DFT results

At the LDA level, the (010) facet of NiPdSi2 in P2_1/m, No. 11 (6.8 Å slab) shows a DOS within ~0.2 eV of E_F of 0.403 states/eV per atom.
At the optB88-vdW level, the (110) facet of ordered W0.8Mo0.2 in C2/m, No. 12 (4.2 Å slab) shows a work function Φ of 4.7 eV.
At the RPBE level, a neutral Ag interstitial in rock-salt AgCl in Fm-3m (32-atom cell, Ag-rich) shows a defect formation energy of 1.7 eV.
According to PBE, a nanosheet of MoReS4 in Cm, No. 8 (thickness 1 layer) has a work function Φ of 4.5 eV.
According to LDA, Sc substituting for Y in YAg2 in I4/mmm (1 in 9) has a DOS within ~0.4 eV of E_F of 0.395 states/eV per atom.
At the PBEsol level, a neutral F interstitial in Ge3N4 in I-43d (28-atom cell, Ge-rich) shows a defect formation energy of 1.1 eV.
At the PBE level, the (10-10) facet of cobalt aluminide in R-3m, No. 166 (3.9 Å slab) shows an average nearest-neighbour interatomic distance of 2.371 Å, a z_max − z_min of the slab's atomic positions of 2.700 Å and a min. internuclear distance of 2.349 Å.
According to PBEsol, normal spinel Mg2SnO4 in Fd-3m has a density of 4.865 g/cm^3, an average nearest-neighbour interatomic distance of 2.006 Å, a lattice parameter a of 8.580 Å and an average distance d_avg from Sn to the 4 nearest atoms of 1.976 Å. When it is measured, the density is 4.864 g/cm³ (spinel, X-ray density) and a = 8.58 Å (spinel).
At the PBEsol level, zinc-blende tungsten carbide shows an average volume per atom of 13 Å³/atom. Measurements on WC (P-6m2) find a volume of 10.38 Å³/atom (diffraction).
At the rev-vdW-DF2 level, a slab cut parallel to the (110) plane of Ga2IrLi (thickness: approx. 8 Å) shows a work function Φ of 4.2 eV.
At the WC level, the (11-20) facet of hexagonal tungsten mononitride in P-6m2, No. 187 (11.5 Å slab) (remark: doubtful: it includes the strain energy of another functional's geometry) shows a surface energy γ of 2.0 J/m².
At the RPBE level, the (110) facet of Au2BaMn in P4/mmm, No. 123 (4.9 Å slab) shows a work function Φ of 2.5 eV.
According to MS2, the (11-20) facet of ordered CdS0.5Se0.5 in P3m1, No. 156 (8.4 Å slab) (remark: doubtful: it includes the strain energy of another functional's geometry) has a surface energy γ of 0.3 J/m².
According to PBEsol, the (100) facet of ordered CdSe0.5Te0.5 in P4/nmm, No. 129 (4.2 Å slab) has a conduction band minimum below the vacuum level of 4.1 eV.
According to PET-OMAD-S (machine-learned potential), SnPbS2 in P4/mmm has a maximum zone-centre vibrational frequency of the computational cell of 139.8 cm-1.
At the MACE-MPA-0 (machine-learned potential) level, Na4BrCl3 in Pm-3m shows an average volume per atom of 25 Å³/atom.